First-principles data

When cubic KP<sub>2</sub> [Fd-3m, #227] is calculated with r2SCAN, the mean atomic volume is 20.1 Å3/atom.
We ran r2SCAN on monoclinic C<sub>2</sub>Ge<sub>3</sub>Si<sub>4</sub>Sn [Cm, #8] and found that its mean atomic volume is 17.5 Å3/atom.
We ran SevenNet-l3i5 (machine-learned potential) on tetragonal Ba<sub>2</sub>O<sub>6</sub>SnTa [P4/mmm, #123] (+2.4% biaxial strain parallel to (001)) and found that its mean atomic volume is 15.3 Å3/atom.
When wurtzite AlP [P63mc] is calculated with CHGNet 0.3.0 (machine-learned potential), the mean atomic volume is 20.9 Å3/atom.
We ran PET-OMat-S (machine-learned potential) on MgO [P42/mnm] and found that its mean atomic volume is 12.8 Å3/atom. In the lab, MgO (Fm-3m) shows a volume of 9.35 Å³/atom (300 K, diffraction).
When cubic HfO<sub>3</sub>Pb is calculated with r2SCAN+SOC, the mean atomic volume is 13.9 Å3/atom. As measured, HfO3Pb (Pbam) has a volume of 14.12 Å³/atom (diffraction).
When rhombohedral AlBN<sub>2</sub> [R3m, #160] (+1% strain applied along the [0001] axis) is calculated with PET-MAD-S 1.6+D3(BJ) (machine-learned potential), the mean atomic volume is 8.2 Å3/atom.
When high quartz (O<sub>2</sub>Si) (+1.5% strain applied along the [1-100] axis) is calculated with AM05, the mean atomic volume is 14.0 Å3/atom. As measured, unstrained O2Si (P6222) has a volume of 13.23 Å³/atom (diffraction).
We ran PBEsol on beta-GaN and found that its mean atomic volume is 11.6 Å3/atom. In the lab, GaN (P63mc) shows a volume of 11.52 Å³/atom (diffraction).
When hexagonal Nb<sub>4</sub>Se<sub>8</sub>V [P6<sub>3</sub>/mmc, #194] is calculated with r2SCAN, the mean atomic volume is 20.8 Å3/atom.
We ran PBE on Nb4ZrCN4 [R3m] (at 7.5 GPa) and found that its mean atomic volume is 10.9 Å3/atom.
When chalcopyrite AgInSe2 [I-42d] (at 1.5 GPa) is calculated with PBE+D4, the mean atomic volume is 27.2 Å3/atom. Experiment gives AgInSe2 (I-42d) at ambient pressure a volume of 27.27 Å³/atom (diffraction).
When orthorhombic MoS<sub>6</sub>W [Pmma, #51] is calculated with PBEsol (remark: doubtful: it relaxed to a cell whose proportions differ from the given one's by over 8%), the mean atomic volume is 28.6 Å3/atom.
We ran PET-OMat-S (machine-learned potential) on rhombohedral CNa<sub>6</sub>Se [R-3m, #166] and found that its mean atomic volume is 27.6 Å3/atom.
When orthorhombic MoS<sub>9</sub>W<sub>2</sub> [Cmmm, #65] (P = 2 GPa) is calculated with GFN1-xTB (tight binding), the mean atomic volume is 26.8 Å3/atom.
When trigonal AlAsInP [P3m1, #156] is calculated with PBEsol, the mean atomic volume is 24.1 Å3/atom.